Cs2GeI6Sn (P4/m, #83), under uniaxial strain of -3% in the [100] direction
functional: r²SCAN
calculated energy band gap: 0.24 eV
experimental value: Cs2GeI6Sn (alloy, R3m): band gap = 1.5 eV (film, optical absorption)

IPRu (P-6m2, #187)
functional: rev-vdW-DF2
average volume per atom: 21.2 Å3/atom

NiPtSi (P63/mmc, #194), at 10 GPa
functional: PBEsol
average volume per atom: 11.9 Å3/atom

Hf4TiO10 (C2/m), on the lattice of Hf4ZrO10
functional: PBEsol
remark: doubtful
reciprocal of the direction-averaged inverse hole effective mass: 0.699 m₀

PbSn2C3 (P3m1), -3% uniaxial strain along [0001], other dimensions held
functional: GW (G₀W₀@PBE)
calculated energy band gap: 0.42 eV

GeSn (P63mc, #186)
functional: optB88-vdW
average volume per atom: 29.7 Å3/atom

Ge2SbScSe5 (P3m1, #156)
functional: GLLB-SC
calculated energy band gap: 0.99 eV

CoCuNi2 (P2/m, #10), (010) plane strained biaxially by -3.6%
functional: PBE
magnetization M: 0.66 μB per atom

AlSe3Y (Imma, #74)
functional: SevenNet-0 (machine-learned potential)
average volume per atom: 24.0 Å3/atom

CaS (calcium sulfide) (P63/mmc, #194)
functional: PBE
static relative permittivity: 8.0
experimental value: CaS (Fm-3m): static permittivity = 9.3

AlLaS3 (I-4m2, #119), using the LaAlSe3 cell parameters
functional: PET-OMat-S+D3(BJ) (machine-learned potential)
c44: 12.97 GPa
ν_H: 0.230
polycrystalline P-wave velocity: 4.727 km/s
polycrystalline shear wave velocity: 2.800 km/s
θ_D from the mean sound velocity: 300.0 K

LiMn2NiSb2 (R3m, #160)
functional: PET-OMat-S (machine-learned potential)
lowest optical phonon frequency at Γ (imaginary shown as negative): 64.22 cm^-1

MnRh (Pm-3m, #221)
functional: MACE-MPA-0 (machine-learned potential)
average volume per atom: 14.2 Å3/atom
experimental value: volume = 14.10 Å³/atom (diffraction)

PtS4Se4Sn2Zr, 2D sheet, +3% in-plane uniaxial strain perpendicular to the shortest lattice vector, other dimensions fixed
functional: PBE0@PBE
electron affinity χ: 5.15 eV

S2SnZn (P-6m2, #187)
functional: rev-vdW-DF2
E_f: -0.53 eV atom⁻¹

K3Cl2Br (P-6m2)
functional: PBE
average volume per atom: 33.9 Å3/atom

BeLiSb (P63mc, #186)
functional: PET-MAD-S 1.6 (machine-learned potential)
E_f: -0.33 eV atom⁻¹

HgZn2Sn (F-43m), on the lattice of HgZn2Pb
functional: PBE
D(E) averaged from about 0.2 eV below to about 0.2 eV above E_F: 0.477 states/eV per atom
mean magnitude of the group velocity on the Fermi surface: 10.36 10⁵ m/s

RbH2PO3Te (Cm)
functional: PBE0@PBE
calculated energy band gap: 4.69 eV

CoFeMnPt (P4mm, #99)
functional: PET-OMat-S (machine-learned potential)
remark: doubtful: it relaxed to a cell whose proportions differ from the given one's by over 8%
average volume per atom: 13.2 Å3/atom

HfTe5 (hafnium pentatelluride) (Cmcm, #63), (010) plane strained biaxially by -2%
functional: SevenNet-0+D3(BJ) (machine-learned potential)
energy relative to the unstrained structure: 6.025 meV per atom
average in-plane stress (σ_xx + σ_yy)/2 (tensile > 0): -1.604 GPa

WS2 (tungsten disulfide), 2D sheet, +2% in-plane uniaxial strain perpendicular to the shortest lattice vector
functional: r²SCAN
IP: 5.86 eV

AlC2HgSc6 (P4/mmm, #123), (001) plane strained biaxially by -1.5%
functional: PBEsol
D(E) averaged from about 0.2 eV below to about 0.2 eV above E_F: 0.662 states/eV per atom
energy relative to the unstrained structure: 6.706 meV per atom
average in-plane stress (σ_xx + σ_yy)/2 (tensile > 0): -4.045 GPa

PtCoSi4 (R-3m)
functional: PBE
average volume per atom: 14.5 Å3/atom

SnGeS2 (Pmn21)
functional: rev-vdW-DF2
E_f: -0.49 eV atom⁻¹

CdSeTeZn (Pmm2, #25), (100) plane strained biaxially by -0.8%
functional: PBEsol
calculated energy band gap: 0.45 eV

Sc2O3 (scandium oxide) (R3m, #160)
functional: PBEsol
E_f: -3.50 eV atom⁻¹
experimental value: Sc2O3 (Ia-3): formation enthalpy = -1905 kJ/mol, or -3.949 eV/atom

brucite H2MgO2
functional: rev-vdW-DF2
K_0: 55 GPa
experimental value: bulk modulus = 41.5 GPa (brucite, 298 K)

Pt2SSe3 (P1, #1)
functional: PBE+D3(BJ)
density: 9.528 g/cm³
mean NN distance: 2.469 angstrom

L12 Fe3Pt (Pm-3m, #221), at 3 GPa
functional: PBE
lowest optical phonon frequency at Γ (imaginary shown as negative): 133.1 cm^-1

HfN3Ta2 (P-3m1, #164)
functional: MACE-MPA-0 (machine-learned potential)
lowest optical phonon frequency at Γ (imaginary shown as negative): 53.12 cm^-1

InN8Sc5Y2 (P4/mmm, #123)
functional: r²SCAN
E_f: -1.78 eV atom⁻¹